First-principles data

Task: estimate the HSE06@PBE result for KO3RbSn2 (R-3m, #166) (+1% biaxial strain in the (0001) plane, other dimensions held).
Answer: theoretical band-gap energy 1.68 eV

Task: estimate the LDA result for AlGe2O6Ta (Fm-3m, #225) (at 6 GPa).
Answer: volume 10.6 Å³ per atom

Q: What does PBE give for fluorite titanium(IV) oxide (remark: doubtful: it includes the strain energy of another functional's geometry)?
A: The relative energy vs. the Pbcn polymorph is 271.4 meV atom⁻¹.

Task: estimate the revPBE result for t-zirconium(IV) oxide (+2% uniaxial strain along [100]).
Answer: volume 11.9 Å³ per atom
Experiment gives unstrained ZrO2 (P42/nmc) a volume of 11.13 Å³/atom (diffraction).